MnFeCo₃Si (space group P3m1), pH: 0
functional: a Pourbaix diagram (r2SCAN, with tabulated energies of ions and oxides)
thermodynamic driving force for aqueous decomposition at pH 0 and a potential of 0.34 V: 2.23 eV per atom
atomic fraction lost to dissolution or gas evolution at pH 0 and 0.34 V (excluding O and H): 100 %
volume of oxygen-bearing solid decomposition products relative to the original volume at 0.34 V and pH 0: 0.0